Simulation summary

At the HSE06 level, reidite (ZrSiO4) (I41/a) ((001) in-plane biaxial strain of +1.6%) shows a calculated band gap Eg of 5.90 eV. Experiment gives unstrained ZrSiO4 (I41/amd) a band gap of 7.1 eV (estimate from synchrotron-excited luminescence spectra).

According to r2SCAN+rVV10, AlHg2AgTe4 (I-42m) (P = 1.5 GPa) has a calculated band gap Eg of 0.64 eV.

At the r2SCAN+SOC level, In2Al3P2Sb3 (R3m) (at 2 GPa) (remark: doubtful: the gap is so narrow that the bands may be crossed or inverted) shows a calculated band gap Eg of 0.02 eV.

At the HSE06 level, HfTlS2Cl (P21/m) (+1.5% uniaxial deformation along [010]) shows a calculated band gap Eg of 2.23 eV.

At the r2SCAN0 level, InAlPSb (Pmm2) (-2% biaxial strain in the (001) plane) shows a calculated band gap Eg of 1.71 eV.

According to sX-LDA, Zr2Si2TeSe (P4mm) has a calculated band gap Eg of 0.00 eV.

According to r2SCAN, Al4CdP4Te (R3m) has a calculated band gap Eg of 0.53 eV.

According to HSE06, Ge7C (Amm2) ((001) in-plane biaxial strain of +1.6%) has a calculated band gap Eg of 0.00 eV.

According to r2SCAN, Zn5Au (P-62m) ((0001) in-plane biaxial strain of -1%) has a calculated band gap Eg of 0.00 eV.

At the LDA (VWN) level, V2CuSi (P4/mmm) shows a calculated band gap Eg of 0.00 eV.

According to HSE06, TeO3 (R-3c) (-1.5% uniaxial deformation along [0001]) has a calculated band gap Eg of 3.01 eV. Experimentally, unstrained TeO3 (VF3-type rhombohedral (phase I, beta-TeO3), R-3c) has a band gap of 3.25 eV (powder).

At the HSE06 level, MgSc2Pd3 (P4/mmm) (at 5 GPa) shows a calculated band gap Eg of 0.00 eV.

According to HSE06, GaBNP (Pmc21) (-3.6% uniaxial strain along [100]) has a calculated band gap Eg of 1.16 eV.

According to HSE06, ZrTa2N3 (P63/mmc) has a calculated band gap Eg of 0.00 eV.

At the r2SCAN level, AlMoTi2C2 (P63mc) shows a calculated band gap Eg of 0.00 eV.

According to OFR2, Au2SrAs2 (I4/mmm) (at the lattice parameters of SrPd2As2) has a calculated band gap Eg of 0.00 eV.

At the LDA level, YPd2Zn (Fm-3m) shows a calculated band gap Eg of 0.00 eV.

According to HSE06, SnCdCs2Br6 (Fm-3m) (at the lattice parameters of Cs2CdSnCl6) has a calculated band gap Eg of 1.53 eV.

At the HSE06 level, Pb4SSe2Te (R3m) shows a calculated band gap Eg of 0.87 eV.

According to PBEsol, rutile TiO2 (P42/mnm) (under +1.8% shear between [110] and [001]) has a calculated band gap Eg of 1.87 eV. In the lab, unstrained TiO2 (rutile, P42/mnm) shows a band gap of 3.0 eV (direct).

At the HISS+SOC level, In2RuHf3 (P4/mmm) shows a calculated band gap Eg of 0.00 eV.

At the HSE06 level, AuRb2Br (R-3m) shows a calculated band gap Eg of 3.31 eV.

At the r2SCAN+rVV10 level, Cd4MgTe5 (R3m) (+1.5% uniaxial deformation along [1-100]) shows a calculated band gap Eg of 1.35 eV.

At the MS-PBEl level, NbSnS3Se (P3m1) shows a calculated band gap Eg of 0.00 eV.